{"compound": "fergusonite LuO4Ta", "space_group": "C2/c", "method": "DFT-r2SCAN", "ε_inf": 4.40, "lowest Γ-point optical vibrational wavenumber [cm⁻¹]": 103, "highest phonon frequency at Γ with the non-analytical term correction [cm⁻¹]": 827, "measured": "LuO4Ta (M'-type fergusonite, P2/a, P2/c): electronic permittivity = 4.18 (ceramic, 300 K, infrared reflectivity fit)"}
{"compound": "CdCr2S4 thiospinel", "method": "PBEsol+U", "ε_inf": 9.35, "lowest Γ-point optical vibrational wavenumber [cm⁻¹]": 95, "highest phonon frequency at Γ with the non-analytical term correction [cm⁻¹]": 380, "measured": "electronic permittivity = 7.6 (polycrystal, 295 K, far-infrared spectra)"}
{"compound": "Cs3Au3As2", "space_group": "R-3m", "method": "DFT-r2SCAN", "ε_inf": 6.83}
{"compound": "Cs3Au3Sb2", "space_group": "R-3m", "method": "DFT-r2SCAN", "ε_inf": 6.97, "lowest Γ-point optical vibrational wavenumber [cm⁻¹]": 22, "highest phonon frequency at Γ with the non-analytical term correction [cm⁻¹]": 186}
{"compound": "CdCl2-type Cl2Ni", "method": "PBE+U+D3", "ε_inf": 3.71, "lowest Γ-point optical vibrational wavenumber [cm⁻¹]": 161, "highest phonon frequency at Γ with the non-analytical term correction [cm⁻¹]": 293}
{"compound": "triclinic BF10NbPb", "space_group": "P1", "method": "DFT-r2SCAN", "ε_inf": 2.39}
{"compound": "orthorhombic BeCO3", "space_group": "Ama2", "method": "DFT-HSE06", "ε_inf": 2.33, "lowest Γ-point optical vibrational wavenumber [cm⁻¹]": 134, "highest phonon frequency at Γ with the non-analytical term correction [cm⁻¹]": 1774}
{"compound": "H3IO2", "space_group": "P-1", "method": "DFT-r2SCAN", "ε_inf": 3.07}